DFT results

Crystal  Symmetry  Method  Mean atomic volume [A^3/atom]  experiment
C12H4F4I2O2  P-1, triclinic  rVV10  14  volume = 14.75 Å³/atom (296 K, diffraction)